First-principles data

1. Ir3Au in No. 166, +2% (0001) biaxial strain, out-of-plane dimension fixed: PBEsol (remark: without LO-TO splitting) maximum zone-center phonon frequency (no LO-TO splitting) 195 cm-1
2. Sr4ZnO5 in No. 139: WC (remark: doubtful: it includes the strain energy of another functional's geometry) E_f -2.43 eV per atom
3. SrAu2GaSn in No. 44: HSE06 electronic density of states near the Fermi level (within about 0.2 eV) 0.398 states/eV per atom
4. KGaGeS4 in I-4, on the lattice of KGaSnS4: r2SCAN total (electronic + ionic) dielectric constant 7.9
5. ZrPtAl in P63/mmc: MS0 volume 17.0 Å3/atom
6. Cd6S3Se2Te in No. 156: r2SCAN directionally averaged hole effective mass (harmonic mean) 0.310 m_0
7. Ce3CoSn in Pm-3m: mBEEF (remark: doubtful) volume 26.6 Å3/atom
8. ordered GaP0.5Sb0.5 in No. 160, -2.4% strain applied along the [0001] axis: r2SCAN volume 24.1 Å3/atom
9. Sc3Pt2Al in No. 71, -2% (001) biaxial strain: HSE06 theoretical band gap E_g 0.00 eV
10. BaCa2F6 in No. 71: r2SCAN wavenumber of the lowest-lying optical phonon at the Brillouin zone centre (negative if imaginary) 110.2 cm-1, relative permittivity ε_r (electronic contribution, averaged over directions) 2.242, n_avg (long-wavelength limit, mean over directions) 1.497
11. VNi in No. 11, -1.6% strain applied along the [010] axis: HSE12s volume 11.4 Å3/atom
12. Au2In2Sb in No. 164, -4.5% strain applied along the [11-20] axis: PBEsol (remark: without LO-TO splitting) maximum zone-center phonon frequency (no LO-TO splitting) 144 cm-1
13. theta-Al2O3 in C2/m, +2% biaxial strain in the (001) plane: rigid-ion Morse (force field) energy relative to the unstrained structure 7.923 meV/atom, average of the two in-plane principal stresses (tension taken as positive) 7.216 GPa
14. fergusonite LuNbO4 in No. 15, +1.6% strain applied along the [100] axis: r2SCAN a-axis length 7.127 Å, cell length b 10.81 Å, lattice parameter c 5.084 Å, theoretical density 7.719 g/cm³, mean distance to the closest neighbouring atom 1.945 Å, distance from lutetium to the closest atom in its first coordination shell 2.285 Å [experiment: LuNbO4 (C2/c): a = 6.981, b = 10.827, c = 5.041 Å (single crystal, single-crystal X-ray diffraction, on the paper's own axes)]
15. ordered Sn0.25Si0.5Ge0.25 in No. 8: PET-OMat-S (machine-learned potential) E_f 0.10 eV per atom
16. ordered Pt3Si1.5Ge0.5 in No. 12: r2SCAN-L (remark: doubtful: it includes the strain energy of another functional's geometry) ΔE_mix vs. Cmcm Pt3Ge2 and Cmcm Pt3Si2 -6.602 meV/atom
17. Ta5Rh in No. 123, +2% (001) biaxial strain: r2SCAN lattice strain perpendicular to the (001) planes -2.165 %
18. Rb2LiTeH in No. 123: PBEsol electron effective mass m* 0.48 m_0
19. Ca2Li2SeTeF2 in No. 99: r2SCAN theoretical density 3.809 g/cm³, mean distance to the closest neighbouring atom 2.477 Å, a-axis length 4.036 Å, lattice parameter c 9.061 Å, average Li-site bond length (8 nearest neighbors) 2.744 Å
20. CsCuCl2 in P4/nmm: MACE-MPA-0 (machine-learned potential) E_f -1.25 eV per atom
21. TiRuPtAl in No. 99: vdW-DF-cx volume 14.5 Å3/atom
22. SnGeSiO6 in No. 149, -4.5% (0001) biaxial strain: N12 relative permittivity ε_r (electronic contribution, averaged over directions) 3.764, n_avg (long-wavelength limit, mean over directions) 1.940, optical birefringence (extraordinary minus ordinary) 0.026
23. Hg2OTe in No. 122: LDA volume 23.8 Å3/atom
24. NiAs-type BaO in No. 194, +1.2% strain applied along the [1-100] axis: rigid-ion Morse (force field) volume 21.0 Å3/atom